DFT results

[PBE+U] MnLi6O4 (space group P4_2/nmc): lattice constant a = 6.676 Å, lattice constant c = 4.700 Å
[PBE+U] Ni4GdP2 (space group P4_2/mnm): lattice constant a = 7.119 Å, lattice constant c = 3.621 Å
[PBE] Al2TaNbO8 (space group Cm): lattice constant a = 12.26 Å, lattice constant b = 3.801 Å, lattice constant c = 6.523 Å, density = 5.228 g/cm³, mean distance to the nearest neighbour = 1.877 Å, β of the conventional cell = 107.7 °
[PBE] ordered MgS0.5Se0.5 (space group P-4m2), under biaxial strain of +3.6% in the (001) plane: lattice constant a = 4.281 Å, lattice constant c = 5.521 Å, density = 2.620 g/cm³, mean distance to the nearest neighbour = 2.525 Å, shortest distance from Se to its first shell of neighbours = 2.592 Å, longest distance from Se to its first shell of neighbours = 2.592 Å
[PBE] C54-TiSi2, -0.75% [100] uniaxial strain: lattice constant a = 4.773 Å, lattice constant b = 8.267 Å, lattice constant c = 8.597 Å, density = 4.074 g/cm³, mean distance to the nearest neighbour = 2.545 Å, shortest distance from Ti to its first shell of neighbours = 2.562 Å; vs experimental value: TiSi2 (Fddd): a = 4.8, b = 8.27, c = 8.55 Å (quoted from Rosenkranz and Frommeyer, on the paper's own axes); unstrained TiSi2 (Fddd): density 4.07 g/cm³
[PBE] Ni2FeCo (space group P4mm), -2% [001] uniaxial strain: lattice constant a = 2.506 Å, lattice constant c = 7.026 Å, density = 8.736 g/cm³, mean distance to the nearest neighbour = 2.472 Å, shortest distance from Ni to its first shell of neighbours = 2.450 Å, longest distance from Ni to its first shell of neighbours = 2.506 Å
[PBE+D3(BJ)] NbGaS4 (space group P2/m), under biaxial strain of -1.5% in the (100) plane: lattice constant a = 5.559 Å, lattice constant b = 3.370 Å, lattice constant c = 6.088 Å, density = 4.239 g/cm³, mean distance to the nearest neighbour = 2.404 Å, shortest distance from Ga to its first shell of neighbours = 2.375 Å
[PBE] γ-MoC: lattice constant a = 2.918 Å, lattice constant c = 2.826 Å, density = 8.603 g/cm³, mean distance to the nearest neighbour = 2.199 Å, shortest distance from Mo to its first shell of neighbours = 2.199 Å, longest distance from Mo to its first shell of neighbours = 2.199 Å; vs experimental value: a = 2.9 Å (γ, hexagonal), density 8.65 g/cm³ (γ, hexagonal)
[PBEsol] Co6TiGe6 (space group P6/mmm), under biaxial strain of -1% in the (11-20) plane: lattice constant a = 4.934 Å, lattice constant c = 7.564 Å, density = 8.644 g/cm³, mean distance to the nearest neighbour = 2.399 Å, shortest distance from Ge to its first shell of neighbours = 2.358 Å, longest distance from Ge to its first shell of neighbours = 2.580 Å
[PBE] BiSb5Te9, two-dimensional crystal, uniaxial strain of +2% in the sheet plane, transverse to the shortest primitive vector: lattice constant a = 4.310 Å, lattice constant b = 22.99 Å, mean distance to the nearest neighbour = 3.059 Å, height between the outermost atoms = 7.430 Å, shortest distance from Sb to its first shell of neighbours = 3.011 Å, longest distance from Sb to its first shell of neighbours = 3.243 Å
[PBEsol] wurtzite InN (space group P63mc), +1.5% biaxial strain in the (0001) plane: lattice constant a = 3.592 Å, lattice constant c = 5.647 Å, density = 6.781 g/cm³, mean distance to the nearest neighbour = 2.173 Å, shortest distance from In to its first shell of neighbours = 2.173 Å, longest distance from In to its first shell of neighbours = 2.173 Å; vs experimental value: unstrained InN (wurtzite, P63mc): a = 3.54, c = 5.71 Å, density 6.88 g/cm³ (300 K)
[PBEsol] HfZrSiO6 (space group P2), at 2 GPa: lattice constant a = 5.661 Å, lattice constant b = 6.358 Å, lattice constant c = 5.681 Å, density = 3.587 g/cm³, mean distance to the nearest neighbour = 1.760 Å, shortest distance from O to its first shell of neighbours = 1.621 Å
[PBEsol] Co4FeCrGe2 (space group R-3m), under biaxial strain of -1% in the (0001) plane: lattice constant a = 3.966 Å, lattice constant c = 19.72 Å, density = 9.066 g/cm³, mean distance to the nearest neighbour = 2.416 Å, shortest distance from Ge to its first shell of neighbours = 2.406 Å, longest distance from Ge to its first shell of neighbours = 2.844 Å
[PBE] MnRbCsCl4 (space group I4mm), ferromagnetic configuration: lattice constant a = 5.158 Å, lattice constant c = 16.73 Å, density = 3.099 g/cm³, mean distance to the nearest neighbour = 2.799 Å
[r2SCAN+rVV10] ordered Sn0.625Ge0.375O (space group Imm2), under biaxial strain of +2.25% in the (001) plane: lattice constant a = 5.339 Å, lattice constant b = 5.357 Å, lattice constant c = 18.31 Å, density = 5.957 g/cm³, mean distance to the nearest neighbour = 2.130 Å, shortest distance from Ge to its first shell of neighbours = 2.082 Å
[LDA] Al3P2As (space group Imm2), +1.6% biaxial strain in the (001) plane: lattice constant a = 3.958 Å, lattice constant b = 11.87 Å, lattice constant c = 5.414 Å, density = 2.844 g/cm³, mean distance to the nearest neighbour = 2.380 Å, shortest distance from P to its first shell of neighbours = 2.369 Å
[PBE+D3(BJ)] VMoS2Se2 (space group P3m1): lattice constant a = 3.213 Å, lattice constant c = 12.14 Å, density = 5.643 g/cm³, mean distance to the nearest neighbour = 2.413 Å
[PBEsol] Ge2HfN4 (space group Cc), under biaxial strain of +0.5% in the (100) plane: lattice constant a = 6.417 Å, lattice constant b = 9.956 Å, lattice constant c = 5.878 Å, density = 7.653 g/cm³, mean distance to the nearest neighbour = 1.860 Å, shortest distance from N to its first shell of neighbours = 1.790 Å
[PBEsol] ordered Hf0.5Ti0.5VO4 (space group Cm): lattice constant a = 12.40 Å, lattice constant b = 3.777 Å, lattice constant c = 6.545 Å, density = 5.178 g/cm³, mean distance to the nearest neighbour = 1.845 Å, β of the conventional cell = 107.3 °
[PBEsol] TiWO5 (space group Pmn21): lattice constant a = 3.779 Å, lattice constant b = 3.865 Å, lattice constant c = 12.53 Å, density = 5.659 g/cm³, mean distance to the nearest neighbour = 1.803 Å
[PBEsol] GaCu3Ni3Ta (space group Pmmm), -0.8% [100] uniaxial strain: lattice constant a = 3.648 Å, lattice constant b = 3.849 Å, lattice constant c = 6.836 Å, density = 10.68 g/cm³, mean distance to the nearest neighbour = 2.486 Å, shortest distance from Ga to its first shell of neighbours = 2.478 Å
[PBEsol] TiSiC2 (space group P63mc): lattice constant a = 3.226 Å, lattice constant c = 10.28 Å, density = 3.581 g/cm³, mean distance to the nearest neighbour = 1.915 Å
[PBEsol] Fe2W (space group P63/mmc) (remark: doubtful): lattice constant a = 4.633 Å, lattice constant c = 7.665 Å, density = 13.78 g/cm³, mean distance to the nearest neighbour = 2.424 Å, shortest distance from W to its first shell of neighbours = 2.702 Å, longest distance from W to its first shell of neighbours = 2.874 Å; vs experimental value: a = 4.73, c = 7.73 Å (C41)
[PBE] FeYB2 (space group Pnma): lattice constant a = 5.808 Å, lattice constant b = 5.203 Å, lattice constant c = 6.127 Å